SnZnSeTe [R3m], Ga-for-Sn substitution, 1 in every 7 substituted / DFT-PBEsol / lattice constant a 4.066 Å / lattice constant c 20.03 Å / mean distance from the doped site to its 3 nearest neighbours 2.919 Å / change in volume per atom -3.652 %
Mo [Im-3m], substitutional Mn, 1 in every 32 substituted / DFT-PBE / lattice constant a 3.157 Å / mean distance from the doped site to its 8 nearest neighbours 2.736 Å / change in volume per atom -0.591 %
RuNi6Al7 [P4/mmm], Fe-for-Ni substitution (site 1 of 3), Fe doping level: 16.7% / DFT-PBE / lattice constant a 2.950 Å / lattice constant c 19.78 Å / mean distance from the doped site to its 14 nearest neighbours 2.664 Å / change in volume per atom -0.447 %
Mg3SSeTe [P3m1] / DFT-PBEsol / lattice constant a 4.237 Å / lattice constant c 10.45 Å
HfMoC [P3m1] / DFT-PBE / lattice constant a 3.134 Å / lattice constant c 5.005 Å
Mo2SSe3 [P3m1] / r2SCAN+D3(BJ) / lattice constant a 3.267 Å / lattice constant c 12.83 Å
Li2HOI [Pnma] / DFT-PBEsol / lattice constant a 10.41 Å / lattice constant b 5.556 Å / lattice constant c 6.475 Å / density 2.800 g/cm³ / mean distance to the nearest neighbour 1.679 Å / shortest distance between two atoms 0.983 Å [experimental value: a = 10.339, b = 5.567, c = 6.643 Å (diffraction, on the paper's own axes)]
B2 AlPd [Pm-3m] / DFT-PBEsol / lattice constant a 3.043 Å [experimental value: a = 3.049 Å (CsCl type, phase stable above 1128 K)]
HfTaN2 [P-6m2] / DFT-PBE / lattice constant a 3.047 Å / lattice constant c 5.577 Å / density 14.35 g/cm³ / mean distance to the nearest neighbour 2.229 Å / mean distance from Hf to its 6 nearest neighbours 2.277 Å
BiSbTe3 [C2/m] / PBE+D3(BJ) / lattice constant a 20.21 Å / lattice constant b 4.327 Å / lattice constant c 7.506 Å / density 7.277 g/cm³ / mean distance to the nearest neighbour 3.044 Å / β of the conventional cell 97.09 °
MnCo3Si4 [R3] / DFT-PBEsol / lattice constant a 6.248 Å / lattice constant c 7.638 Å / density 6.637 g/cm³ / mean distance to the nearest neighbour 2.282 Å / mean distance from Mn to its 13 nearest neighbours 2.529 Å
CdZnSe2 [P3m1] / DFT-r2SCAN / lattice constant a 4.154 Å / lattice constant c 6.890 Å / density 5.415 g/cm³ / mean distance to the nearest neighbour 2.506 Å / shortest distance between two atoms 2.448 Å